{"compound": "PtRhAl2", "space_group": "I-4m2, tetragonal", "method": "PBEsol", "mean atomic volume [Å³ per atom]": 14.0}
{"compound": "BaZn2GaSi", "space_group": "I4mm, tetragonal", "method": "r2SCAN", "mean atomic volume [Å³ per atom]": 21.1}
{"compound": "Pd2CuZn", "space_group": "Cmmm, orthorhombic", "method": "MACE-MPA-0 (machine-learned potential)", "mean atomic volume [Å³ per atom]": 14.1}
{"compound": "In2BNAs2", "space_group": "P3m1, trigonal", "method": "N12", "mean atomic volume [Å³ per atom]": 18.6}
{"compound": "NaIrS2", "space_group": "P3m1, trigonal", "method": "r2SCAN", "mean atomic volume [Å³ per atom]": 19.5}
{"compound": "CuYTe2", "space_group": "R3m, rhombohedral", "method": "HSE06", "mean atomic volume [Å³ per atom]": 34.9}
{"compound": "ZrSi5C4Ge2", "space_group": "P3m1", "method": "PET-MAD-S 1.6 (machine-learned potential)", "mean atomic volume [Å³ per atom]": 14.2}
{"compound": "In3NPAs", "space_group": "Cm, monoclinic", "method": "r2SCAN", "mean atomic volume [Å³ per atom]": 22.6}
{"compound": "ReB2-type RuB2", "space_group": "P63/mmc, hexagonal", "method": "HSE06", "mean atomic volume [Å³ per atom]": 8.7, "measured": "RuB2 (Pmmn): volume = 8.97 Å³/atom (diffraction)"}
{"compound": "MgTl2S4", "space_group": "R-3m, rhombohedral", "method": "rVV10", "mean atomic volume [Å³ per atom]": 25.6}
{"compound": "NiCuAg3", "space_group": "Cm, monoclinic", "method": "HSE06", "mean atomic volume [Å³ per atom]": 15.1}
{"compound": "MoPt2-type WPt2", "system": "-1.5% uniaxial strain along [100]", "method": "PBEsol", "mean atomic volume [Å³ per atom]": 14.9}
{"compound": "Sc2Se3", "space_group": "Immm", "method": "PBEsol", "mean atomic volume [Å³ per atom]": 23.5}
{"compound": "TiWNbC3", "space_group": "P3m1, trigonal", "method": "r2SCAN", "mean atomic volume [Å³ per atom]": 10.6}
{"compound": "B1 InAs", "method": "HSE06", "mean atomic volume [Å³ per atom]": 22.9, "measured": "InAs (F-43m): volume = 27.79 Å³/atom (diffraction)"}
{"compound": "AlP", "space_group": "I4mm, tetragonal", "method": "LDA", "mean atomic volume [Å³ per atom]": 17.0}
{"compound": "ZrNbVN3", "space_group": "Cm", "method": "r2SCAN+SOC", "mean atomic volume [Å³ per atom]": 10.6}
{"compound": "RbIF", "space_group": "I4/mmm, tetragonal", "method": "HSE06", "mean atomic volume [Å³ per atom]": 31.3}
{"compound": "TiTaAl", "space_group": "P63/mmc, hexagonal", "method": "r2SCAN", "mean atomic volume [Å³ per atom]": 16.6}
{"compound": "ordered In0.4Ga0.6P0.4Sb0.6", "space_group": "R3m, rhombohedral", "method": "r2SCAN", "mean atomic volume [Å³ per atom]": 27.7}
{"compound": "WO3", "space_group": "Pbcm", "method": "HSE12", "mean atomic volume [Å³ per atom]": 13.8, "measured": "WO3 (P21/c): volume = 13.22 Å³/atom (diffraction)"}
{"compound": "ordered Mg0.2Hg0.8S0.2Te0.8", "space_group": "I-4m2, tetragonal", "system": "+1.5% biaxial strain in the (001) plane", "method": "r2SCAN+D4", "mean atomic volume [Å³ per atom]": 32.9}
{"compound": "Nb4Co3Ir", "space_group": "I4/mmm", "method": "HSE12s", "mean atomic volume [Å³ per atom]": 14.4}
{"compound": "stannite Cu2CdSnSe4", "system": "+3% uniaxial strain along [001]", "method": "HSEsol", "mean atomic volume [Å³ per atom]": 24.1, "measured": "unstrained Cu2CdSnSe4 (I-42m): volume = 24.26 Å³/atom (diffraction)"}